DFT results

Task: estimate the r2SCAN result for FeAl (#74).
Answer: density of electronic states g(E) within roughly 0.2 eV on either side of the Fermi level 0.550 states/eV per atom, ⟨v_F⟩ 3.984 10⁵ m/s, spin polarization near E_F -52.25 % and largest on-site spin moment 2.416 μB
Experimentally, FeAl (Pm-3m) has an ordered moment of 0 μB (for Fe).

Task: estimate the BEEF-vdW result for the (100) surface of Pt7SnSb2 (#139) (7.9 Å thick film).
Answer: density of electronic states g(E) within roughly 0.2 eV on either side of the Fermi level 0.505 states/eV per atom

Q: What does SCAN+rVV10 give for the (100) surface of ZrTiTe3 (#11) (13.5 Å thick film)?
A: The density of electronic states g(E) within roughly 0.2 eV on either side of the Fermi level is 0.763 states/eV per atom.

Task: estimate the PBEsol result for the (10-11) surface of Sc3Zr2N4 (#166) (5.5 Å thick film).
Answer: density of electronic states g(E) within roughly 0.2 eV on either side of the Fermi level 0.759 states/eV per atom

Task: estimate the PBEsol result for the (11-20) surface of FePt2Ni2 (#160) (8.0 Å thick film).
Answer: density of electronic states g(E) within roughly 0.2 eV on either side of the Fermi level 1.331 states/eV per atom, spin polarization near E_F -62.23 % and largest on-site spin moment 3.050 μB

Q: What does HISS give for the (10-10) surface of Sc3Zn4Si2 (#189) (22.2 Å thick film)?
A: The density of electronic states g(E) within roughly 0.2 eV on either side of the Fermi level is 0.257 states/eV per atom.

Q: What does OFR2 give for V2Ru2Ga (#63)?
A: The density of electronic states g(E) within roughly 0.2 eV on either side of the Fermi level is 0.473 states/eV per atom.

Task: estimate the PBEsol result for Fe4Co3 (R-3m).
Answer: density of electronic states g(E) within roughly 0.2 eV on either side of the Fermi level 0.645 states/eV per atom, spin polarization near E_F -51.89 %, Voigt–Reuss–Hill shear modulus 109.1 GPa, Hill Young's modulus E_H 281.0 GPa, C11 394.7 GPa and C12 152.1 GPa

Task: estimate the HISS result for the (100) surface of Fe8Pt (#139) (12.8 Å thick film).
Answer: density of electronic states g(E) within roughly 0.2 eV on either side of the Fermi level 0.262 states/eV per atom, spin polarization near E_F -25.52 % and largest on-site spin moment 3.357 μB

Q: What does r2SCAN+rVV10 give for LaCoSb2 (#129)?
A: The density of electronic states g(E) within roughly 0.2 eV on either side of the Fermi level is 0.487 states/eV per atom, the spin polarization near E_F is -26.04 % and the largest on-site spin moment is 1.354 μB.

Q: What does HSE06 give for the (110) surface of Hf5Zn3 (#123) (9.0 Å thick film)?
A: The density of electronic states g(E) within roughly 0.2 eV on either side of the Fermi level is 0.807 states/eV per atom.

Task: estimate the r2SCAN result for the (010) surface of Ag2In (#62) (6.3 Å thick film) (remark: doubtful).
Answer: density of electronic states g(E) within roughly 0.2 eV on either side of the Fermi level 0.344 states/eV per atom

Task: estimate the r2SCAN result for the (110) surface of ZrCoNiZn (#216) (8.5 Å thick film).
Answer: density of electronic states g(E) within roughly 0.2 eV on either side of the Fermi level 0.669 states/eV per atom

Task: estimate the PBEsol result for the (110) surface of Hf2Zr2VN5 (#12) (11.9 Å thick film).
Answer: density of electronic states g(E) within roughly 0.2 eV on either side of the Fermi level 0.415 states/eV per atom, spin polarization near E_F -0.56 % and largest on-site spin moment 0.411 μB

Task: estimate the HSE06 result for the (11-20) surface of SrPtAl2 (#166) (8.6 Å thick film) (remark: doubtful).
Answer: density of electronic states g(E) within roughly 0.2 eV on either side of the Fermi level 0.482 states/eV per atom

Task: estimate the LDA result for the (110) surface of Ti3Te4 (#12) (7.1 Å thick film).
Answer: density of electronic states g(E) within roughly 0.2 eV on either side of the Fermi level 0.971 states/eV per atom

Q: What does HSE06 give for the (110) surface of Cu3AsSe4 (#31) (10.1 Å thick film)?
A: The density of electronic states g(E) within roughly 0.2 eV on either side of the Fermi level is 0.368 states/eV per atom.

Q: What does LDA give for the (100) surface of Fe5Pd7 (#12) (6.6 Å thick film)?
A: The density of electronic states g(E) within roughly 0.2 eV on either side of the Fermi level is 1.056 states/eV per atom, the spin polarization near E_F is -65.63 % and the largest on-site spin moment is 3.229 μB.

Task: estimate the r2SCAN result for the (110) surface of TiNbSi4 (F222) (6.2 Å film).
Answer: density of electronic states g(E) within roughly 0.2 eV on either side of the Fermi level 0.574 states/eV per atom

Task: estimate the PBEsol result for the (101) surface of PtCuGa4 (P4/mmm) (6.7 Å film).
Answer: density of electronic states g(E) within roughly 0.2 eV on either side of the Fermi level 0.290 states/eV per atom

Task: estimate the PBEsol result for EuPd3 (#221).
Answer: density of electronic states g(E) within roughly 0.2 eV on either side of the Fermi level 2.783 states/eV per atom, ⟨v_F⟩ 0.978 10⁵ m/s, spin polarization near E_F 79.27 % and largest on-site spin moment 6.432 μB

Q: What does HISS+SOC give for Sc2Sb (#129)?
A: The density of electronic states g(E) within roughly 0.2 eV on either side of the Fermi level is 0.697 states/eV per atom.

Q: What does LDA give for the (110) surface of CaRu2Ga3 (Cmcm) (6.0 Å film)?
A: The density of electronic states g(E) within roughly 0.2 eV on either side of the Fermi level is 0.702 states/eV per atom.

Task: estimate the PBEsol result for the (110) surface of Ni3CuAl2 (#123) (6.1 Å thick film).
Answer: density of electronic states g(E) within roughly 0.2 eV on either side of the Fermi level 0.452 states/eV per atom

Task: estimate the r2SCAN result for the (11-20) surface of MgLaAu2Zn2 (#164) (6.7 Å thick film).
Answer: density of electronic states g(E) within roughly 0.2 eV on either side of the Fermi level 0.622 states/eV per atom

Task: estimate the MVS result for Ta2Nb2Ru (#139).
Answer: density of electronic states g(E) within roughly 0.2 eV on either side of the Fermi level 0.560 states/eV per atom

Q: What does r2SCAN give for the (0001) surface of Pd2Ag7 (#162) (13.9 Å thick film) (remark: doubtful)?
A: The density of electronic states g(E) within roughly 0.2 eV on either side of the Fermi level is 0.257 states/eV per atom.

Task: estimate the PBEsol result for the (11-20) surface of Ti4AlSiN2 (#187) (7.4 Å thick film).
Answer: density of electronic states g(E) within roughly 0.2 eV on either side of the Fermi level 0.625 states/eV per atom

Task: estimate the HSEsol result for Pd2AgCuIn (#160).
Answer: density of electronic states g(E) within roughly 0.2 eV on either side of the Fermi level 0.309 states/eV per atom

Task: estimate the r2SCAN-L result for a slab cut parallel to the (0001) plane of AsTe2 (ca. 11 Å thick, outermost tellurium exchanged for sulfur) (remark: doubtful).
Answer: density of electronic states g(E) within roughly 0.2 eV on either side of the Fermi level 0.671 states/eV per atom

Task: estimate the r2SCAN+rVV10 result for the (11-20) surface of Sc4NiCu2Ga (#166) (4.5 Å thick film).
Answer: density of electronic states g(E) within roughly 0.2 eV on either side of the Fermi level 0.954 states/eV per atom

Task: estimate the PBEsol result for Fe5Rh (#12).
Answer: density of electronic states g(E) within roughly 0.2 eV on either side of the Fermi level 0.880 states/eV per atom, spin polarization near E_F 14.98 %, Voigt–Reuss–Hill shear modulus 89.63 GPa, Hill Young's modulus E_H 232.7 GPa, largest on-site spin moment 2.599 μB and Poisson's ratio ν_H in the Hill approximation 0.298